| crystal | space group | case | theory | remark | result | observed |
|---|---|---|---|---|---|---|
| Sn₃PbSi₂ (tin lead silicide) | Imm2, orthorhombic | (100) plane strained biaxially by +3.6% | DFT (r2SCAN) | - | electronic density of states near the Fermi level (within about 0.2 eV) 0.142 states/eV per atom; total energy per atom referenced to zero strain 22.95 meV atom⁻¹; average in-plane stress (tensile positive) 2.960 GPa | - |
| intermetallic MnRuPtAl | F4̄3m, cubic | - | DFT (r2SCAN) | - | Debye temperature from elastic wave velocities 420.5 K | - |
| beta-Mg₂Si | - | (111) plane strained biaxially by -1% | hybrid DFT (HSE06) | - | theoretical band-gap energy 0.52 eV | unstrained Mg2Si (Fm-3m): band gap 0.77 eV (extrapolated to 0 K) |
| intermetallic ZrIrCoAl | F4̄3m, cubic | - | hybrid DFT (HSE06) | - | V/N 15.2 Å³ per atom | - |
| intermetallic LaIrGa₅ | P4/mmm, tetragonal | at the lattice parameters of LaCoGa₅ | DFT (r2SCAN) | - | lowest optical phonon frequency at Γ (imaginary shown as negative) 70.08 cm^-1 | - |
| Ba₂LaRuO₆ (barium lanthanum ruthenium oxide) | R3̄, rhombohedral | +2% [0001] uniaxial strain | B1WC | not the ground state | total magnetic moment per atom 0.30 μB/atom | - |
| K₂MgZn₂Se₄ (potassium magnesium zinc selenide) | C2/m, monoclinic | - | DFT (PBEsol) | - | bulk modulus B 31 GPa | - |
| Ac₄N₂S₃ | C2/m, monoclinic | - | hybrid DFT (HSE06) | - | theoretical band-gap energy 2.27 eV | - |
| intermetallic NbIrCuPt | Pmmm, orthorhombic | - | WC | - | electronic density of states near the Fermi level (within about 0.2 eV) 0.898 states/eV per atom; mean Fermi speed 3.229 10⁵ m/s | - |
| LaAgSi (lanthanum silver silicide) | I4̄m2, tetragonal | - | MACE-MPA-0 (machine-learned potential) | - | V/N 23.9 Å³ per atom | - |
| Ag3GeS4 | I-42m | - | hybrid DFT (HSE06) | - | V/N 22.6 Å³ per atom | - |
| Cs2Na2HfTe4 | C222 | - | MS0 | - | V/N 44.8 Å³ per atom | - |
| Eu₂Cu₂SiGe | P6̄m2, hexagonal | - | hybrid DFT (HSE06) | doubtful: it relaxed to a cell whose proportions differ from the given one's by over 8% | C13 31.86 GPa; C33 71.61 GPa; C44 34.79 GPa; highest spin magnetic moment among all atomic sites 6.923 μB; Poisson's ratio (Voigt–Reuss–Hill average) 0.282; isotropic aggregate V_P 3.821 km s⁻¹ | - |
| CuFe2IO6 | R3 | - | SevenNet-0 (machine-learned potential) | doubtful: the cell is unstable against strain in DFT | G_VRH 31.59 GPa; E_VRH 84.48 GPa; C11 142.5 GPa; C12 97.04 GPa; C13 47.66 GPa; C33 123.7 GPa | - |
| HfAlC₂ (hafnium aluminum carbide) | P4/mmm, tetragonal | - | revTPSS | - | heat of formation -0.20 eV atom⁻¹ | - |
| In₃PAs₂ | P6₃mc, hexagonal | - | PET-MAD-S 1.6 (machine-learned potential) | without LO-TO splitting | highest-frequency Γ mode without LO–TO splitting 316 cm^-1 | - |
| ordered In₀.₂₅Ga₀.₇₅N | P4̄m2, tetragonal | +0.75% [100] uniaxial strain | DFT (r2SCAN) | - | theoretical band-gap energy 1.20 eV | In0.25Ga0.75N (alloy, wurtzite, P63mc): band gap 2.71 eV (film, spectroscopic ellipsometry) |
| intermetallic Au₆InSn | P6̄m2, hexagonal | - | DFT (LDA) | - | heat of formation -0.09 eV atom⁻¹ | - |
| intermetallic ScZrRuIr | F4̄3m, cubic | - | DFT (r2SCAN) | without LO-TO splitting | highest-frequency Γ mode without LO–TO splitting 262 cm^-1 | - |
| zincblende InN | - | +1% [110] uniaxial strain | PET-MAD-S 1.6 (machine-learned potential) | - | V/N 15.6 Å³ per atom | unstrained InN (P63mc): volume 15.39 Å³/atom (diffraction) |
| Mg₃VO₄ (magnesium vanadium oxide) | P2/c, monoclinic | - | DFT (PBEsol) | - | total magnetic moment per atom 0.00 μB/atom | - |
| Zn₂Ge₂Bi₃As | C2, monoclinic | at the lattice parameters of Zn₂Sn₂Bi₃As | DFT (PBEsol) | without LO-TO splitting | highest-frequency Γ mode without LO–TO splitting 198 cm^-1 | - |
| orthorhombic InS | - | - | DFT (r2SCAN) | doubtful: it relaxed to a cell whose proportions differ from the given one's by over 8% | V/N 24.9 Å³ per atom | volume 23.29 Å³/atom (diffraction) |
| La₂HfZrO₇ (lanthanum hafnium zirconium oxide) | Cm, monoclinic | - | DFT (PBEsol) | - | isotropic aggregate V_S 2.062 km s⁻¹; Debye temperature from elastic wave velocities 265.8 K | - |